Pb2CdI6 (P3m1, No. 156) / rev-vdW-DF2 / unit-cell parameter a 4.450 Å / c-axis length 21.19 Å / ρ 5.886 g/cm^3 / mean nearest-neighbour distance 3.175 Å
Na2SeO3 (P321), +0.75% biaxial strain in the (0001) plane / GGA-PBEsol / theoretical VBM–CBM gap 4.0 eV
MgZnNBr (R3m), at 1.5 GPa / HSE06@PBE / theoretical VBM–CBM gap 2.5 eV
GeSiCSn (P3m1) / r²SCAN (remark: doubtful: it includes the strain energy of another functional's geometry) / E_form 0.5 eV per atom
hexagonal lanthanum oxide (P-3m1, No. 164) / GGA-PBE / atomic volume 17 Å³ per atom; vs experiment: La2O3 (Ia-3): volume = 18.62 Å³/atom (diffraction)
BaFe9P5 (P63/mmc, No. 194) / GGA-PBE / unit-cell parameter a 6.738 Å / c-axis length 10.09 Å
2H-molybdenum ditelluride, +1.5% (0001) biaxial strain / GLLB-SC / theoretical lowest direct bandgap 1.222 eV; vs experiment: unstrained MoTe2 (P63/mmc): smallest direct gap = 1.03 eV (room-temperature photoluminescence)
ordered Ba0.5Ca0.5TiO3 (P4/mmm, No. 123) / r²SCAN (remark: doubtful) / reciprocal of the direction-averaged inverse hole effective mass 1.214 m0
zinc blende indium antimonide / GGA-PBE / bulk modulus B 38 GPa; vs experiment: bulk modulus = 47 GPa (zincblende)
ScZnAlO4 (R3m, No. 160) / GGA-PBEsol / Hill-averaged shear modulus GH 70.49 GPa / polycrystalline Young's modulus (Hill) 187.7 GPa / C11 284.3 GPa / C12 138.3 GPa / C13 130.1 GPa
ordered W0.25Mo0.75Te2 (Pmm2, No. 25), +2% biaxial strain in (010), no Poisson relaxation / rVV10 / mean nearest-neighbour distance 2.781 Å / shortest bond length from Mo to its first coordination sphere 2.781 Å / maximum distance from Mo to its first-shell neighbors 2.785 Å
Cd3SiO5 (P4/nmm), +1% biaxial strain in the (001) plane / GGA-PBEsol / strain perpendicular to the (001) plane -1.281 %
HfZrMoN3 (P3m1) / GGA-PBE / E_form -1.1 eV per atom
WSSe (P-6m2, No. 187), -0.8% (0001) biaxial strain / PET-MAD-S 1.6+D3(BJ) (machine-learned potential) (remark: without LO-TO splitting) / ω_max(Γ) 423 cm-1; vs experiment: WSSe (Janus 2H-type monolayer, P3m1): highest zone-centre phonon = 423 cm⁻¹ (monolayer, 10 K, Raman)
SrAl2ZrO6 (P4/mmm, No. 123), under an applied pressure of 9 GPa / GGA-PBEsol / atomic volume 10 Å³ per atom
Cd2HgZn3Te6 (P3m1, No. 156) / MACE-MPA-0+D3(BJ) (machine-learned potential) (remark: without LO-TO splitting) / ω_max(Γ) 185 cm-1
KLaZr2O6 (I-42m, No. 121), under an applied pressure of 4.5 GPa / PBEsol+D3(BJ) / atomic volume 13 Å³ per atom
Y2Pd2Pb (P4/mbm, No. 127), -0.5% uniaxial strain parallel to [001] / GGA-PBEsol / uniaxial stress (tension positive) -0.374 GPa
NaSbCl2I2 (P3m1), at 3 GPa / DFT-LDA / theoretical VBM–CBM gap 1.2 eV
WMo3S8 (Pmm2), +2% biaxial strain in the (010) plane / PBE+D3(BJ) / electron effective mass m* 0.62 m0
HfTi2NbSi4 (Pmmm, No. 47), +2.4% biaxial strain in (001), no Poisson relaxation / GGA-PBE / DOS near EF (about ±0.2 eV) 0.610 states/eV per atom / strain energy per atom 14.52 meV/atom / mean in-plane stress (negative in compression) 5.842 GPa
ordered CdS0.5Se0.5 (P3m1, No. 156), +2% uniaxial strain parallel to [0001] / PET-MAD-S 1.6 (machine-learned potential) / atomic volume 27 Å³ per atom
SrCdO2 (P4/mmm, No. 123), lattice fixed to that of SrFeO2 / CHGNet 0.3.0 (machine-learned potential) / Hill-averaged shear modulus GH 52.01 GPa / polycrystalline Young's modulus (Hill) 139.6 GPa / C11 408.2 GPa / C12 198.7 GPa / C13 58.20 GPa / C33 137.2 GPa
CoAgAl2 (P4/mmm, No. 123) / GGA-PBEsol / bulk modulus B 137 GPa